With r2SCAN, we obtain for MoGaB (Cmcm) a cell volume per atom of 12 A^3/atom.
With r2SCAN, we obtain for Na$_2$LiSc$_3$Se$_6$ (C2/m) a cell volume per atom of 22 A^3/atom.
With r2SCAN+rVV10, we obtain for Rb3PrSm2Te6 (C2/m) a cell volume per atom of 38 A^3/atom.
Calculations on Co$_3$Sn$_4$ (C2/m) with r2SCAN yield a cell volume per atom of 18 A^3/atom.
Calculations on KSrAsO$_4$·8H$_2$O (I4$_1$md) with r2SCAN yield a cell volume per atom of 10 A^3/atom.
Calculations on BaYS$_2$ (R$\bar{3}$m) with r2SCAN+rVV10 yield a cell volume per atom of 26 A^3/atom.
With r2SCAN, we obtain for PrFe4As12 (Im-3) a cell volume per atom of 17 A^3/atom.
With r2SCAN+rVV10, we obtain for K$_5$SrTaP$_4$ (Cc) a cell volume per atom of 31 A^3/atom.
With r2SCAN, we obtain for KTh2V3O12 (C2/c) a cell volume per atom of 15 A^3/atom.
Calculations on Mn$_2$RhIr$_6$ (C2/m) with r2SCAN yield a cell volume per atom of 14 A^3/atom.
Calculations on HfTa$_3$C$_2$As$_2$ (P3m1) with r2SCAN yield a cell volume per atom of 15 A^3/atom.
Calculations on C$_6$H$_8$N$_2$O$_3$S (P2$_1$/c) with r2SCAN+rVV10 yield a cell volume per atom of 9 A^3/atom. When C6H8N2O3S (P21/c) is measured, the volume is 9.51 Å³/atom (295 K, diffraction).
Calculations on Ag8Zn4In (C2/m) with r2SCAN yield a cell volume per atom of 17 A^3/atom.
With r2SCAN, we obtain for Ca$_2$NiGa$_3$ (P6$_3$/mmc) a cell volume per atom of 19 A^3/atom.
With r2SCAN, we obtain for ErS$_2$ (P4/nmm) a cell volume per atom of 19 A^3/atom.
Calculations on Sr$_4$Cu$_3$In (Pmm2) with r2SCAN yield a cell volume per atom of 30 A^3/atom.
Calculations on Fr$_2$LiPuI$_6$ (Fm$\bar{3}$m) with r2SCAN+U yield a cell volume per atom of 45 A^3/atom.
With r2SCAN+rVV10, we obtain for LaMg$_3$Sb$_3$ (R$\bar{3}$) a cell volume per atom of 31 A^3/atom.
Calculations on FeNi2PdN (P4/mmm) with r2SCAN yield a cell volume per atom of 11 A^3/atom.
Calculations on CsZn5Cl11 (C2/m) with r2SCAN+rVV10 yield a cell volume per atom of 25 A^3/atom.
Calculations on BaMg$_{12}$ (I4/mmm) with r2SCAN yield a cell volume per atom of 26 A^3/atom.
With r2SCAN, we obtain for CaAl3AmO7 (P21) a cell volume per atom of 13 A^3/atom.
With r2SCAN, we obtain for CaMnAs2 (P4/nmm) a cell volume per atom of 21 A^3/atom.
Calculations on Tb$_2$Pt$_9$Ge$_3$ (C2/c) with r2SCAN yield a cell volume per atom of 17 A^3/atom.